Calculations on niobium carbide [P6₃/mmc, no. 194] with DFT-r2SCAN yield a B0 of 305 GPa. In experiments on NbC (NaCl type, Fm-3m), the bulk modulus is 311 GPa.
Calculations on V₂Mo₂Fe₂Si₅ [Ibam, no. 72] with DFT-PBEsol yield a B0 of 223 GPa.
Calculations on HfFe₃ [P6₃/mmc, no. 194] with DFT-r2SCAN yield a B0 of 159 GPa.
Calculations on PdBe2 [I4/mmm] with DFT-r2SCAN yield a B0 of 161 GPa.
With r2SCAN+rVV10, we obtain for Sr₅Bi₂O₂ [P4/mmm, no. 123] a B0 of 48 GPa.
With DFT-r2SCAN, we obtain for Ta₂Ge [Pnma, no. 62] a B0 of 209 GPa.
With DFT-r2SCAN, we obtain for TiW₄ [R3̄m, no. 166] a B0 of 271 GPa.
With DFT-r2SCAN, we obtain for Sc₂VB₄N [R3̄m, no. 166] a B0 of 228 GPa.
With DFT-r2SCAN, we obtain for Cs₂Zn₃Se₄ [Ibam, no. 72] a B0 of 27 GPa.
With DFT-r2SCAN, we obtain for zirconium molybdate [P3̄m1, no. 164] a B0 of 29 GPa. In experiments on ZrMo2O8 (ε), the bulk modulus is 74 GPa.
Calculations on WC-type molybdenum phosphide with DFT-r2SCAN yield a B0 of 230 GPa. Experimentally, it has a bulk modulus of 213 GPa (WC-type hexagonal, powder, 300 K, high-pressure synchrotron XRD).
Calculations on perovskite manganese titanate with r2SCAN+U yield a B0 of 205 GPa. In the lab, MnTiO3 (Pnma) shows a bulk modulus of 227 GPa (perovskite (GdFeO3 type), MnTiO3 III, 298 K, compressibility).
Calculations on Zr₃N₂ [R3̄m, no. 166] with DFT-PBEsol yield a B0 of 196 GPa.
With r2SCAN+U, we obtain for (H₃O)Mn₇FeO₁₆ [P1, no. 1] a B0 of 143 GPa.
With DFT-r2SCAN, we obtain for Ga₃O₄ [P2/m, no. 10] a B0 of 88 GPa.
With DFT-r2SCAN, we obtain for Mg₇Si₂Bi₂ [R3̄m, no. 166] a B0 of 49 GPa.
Calculations on YZr2Co2NiSb3 [P3m1] with DFT-r2SCAN yield a B0 of 126 GPa.
Calculations on CsNaSnF6 [Pbcn] with DFT-r2SCAN yield a B0 of 27 GPa.
With DFT-r2SCAN, we obtain for wurtzite-kesterite Ag₂ZnSiS₄ a B0 of 67 GPa.
Calculations on In₂Pb [P3̄m1, no. 164] with DFT-PBEsol yield a B0 of 45 GPa.
Calculations on Li₃Zr₄Pt₄In₃Sn [R3m, no. 160] with r2SCAN+rVV10 yield a B0 of 137 GPa.
With r2SCAN+rVV10, we obtain for Dy₆MgSc₂HfS₁₄ [Pm, no. 6] a B0 of 90 GPa.
With DFT-r2SCAN, we obtain for HfTi₂TaN₄ [C2/m, no. 12] a B0 of 301 GPa.
Calculations on CoNi₄ [I4/m, no. 87] with DFT-r2SCAN yield a B0 of 219 GPa.
With DFT-PBEsol, we obtain for Mg2TaN3 [Cmc21] a B0 of 121 GPa.
Calculations on Cs2GeO3 [C2/m] with DFT-r2SCAN yield a B0 of 31 GPa.
With DFT-r2SCAN, we obtain for ZnHf₂S₄ [Fd3̄m, no. 227] a B0 of 98 GPa.
With DFT-r2SCAN, we obtain for Hf3TiAl3 [P6mm] a B0 of 123 GPa.
With r2SCAN+rVV10, we obtain for Sn₃SbTe₂ [Immm, no. 71] a B0 of 50 GPa.
With DFT-r2SCAN, we obtain for CsHo₂Te₃ [P6₃/mmc, no. 194] a B0 of 38 GPa.
With DFT-r2SCAN, we obtain for MgHf₅N₆ [C2/m, no. 12] a B0 of 261 GPa.
Calculations on PtHg₂ [P4/mmm, no. 123] with DFT-PBEsol yield a B0 of 109 GPa.